Calculated properties

At the PBEsol level, KAgGa2S4 [I-42m] shows a wavenumber of the lowest-lying optical phonon at the Brillouin zone centre (negative if imaginary) of 41.32 1/cm.
At the r²SCAN+D3(BJ) level, ZrS3 [P21/m] (+2% uniaxial strain along [100]) (remark: without LO-TO splitting) shows a highest optical phonon frequency at Γ of 542 1/cm. Measurements on unstrained ZrS3 (P21/m) find a highest zone-centre phonon of 530 cm⁻¹ (Raman).
At the HSE06 level, Ru2Rh [P-6m2] shows a formation energy per atom of 0.02 eV/atom.
At the PBEsol level, Ba2Cu3O5 [Cmmm] shows a lattice parameter along the a axis of 3.960 Å, a lattice parameter b of 19.34 Å, a unit-cell edge length c of 3.816 Å, a ρ_calc of 6.196 g/cm3 and a mean nearest-neighbor separation of 2.066 Å.
According to GFN1-xTB (tight binding), Ti6O [P-31m] (+2% biaxial strain in (11-20), no Poisson relaxation) (remark: without LO-TO splitting) has a highest optical phonon frequency at Γ of 297 1/cm.
At the PBEsol level, LaLuIr4B4N2 [Cmmm] shows a formation energy per atom of -0.93 eV/atom.
At the MS2 level, CaRuAs [P-6m2] (remark: doubtful) shows an average Fermi velocity of 3.532 10⁵ m/s.
According to LDA, delafossite copper tantalum nitride [R-3m] (in the unit cell of NaTaN2) has a calculated smallest valence-to-conduction band gap at the same k-point of 0.914 eV.
According to PBEsol+SOC, FrCsAgAlCl6 [F-43m] has a formation energy per atom of -1.58 eV/atom.
According to PBEsol, MgZr6Sn [P-6m2] has a DOS near E_F (about ±0.2 eV) of 0.751 states/eV per atom, a polycrystalline shear modulus in the Voigt-Reuss-Hill approximation of 44.82 GPa, a VRH-averaged elastic modulus E of 116.8 GPa, a single-crystal elastic constant C11 of 158.8 GPa, a single-crystal elastic constant C12 of 73.93 GPa and a single-crystal elastic constant C13 of 59.80 GPa.
According to r²SCAN-L, Al4P3Bi [R3m] has a DOS near E_F (about ±0.2 eV) of 0.095 states/eV per atom.
At the PBEsol level, SrTeF6 [C2/m] shows a bulk elastic modulus of 15 GPa.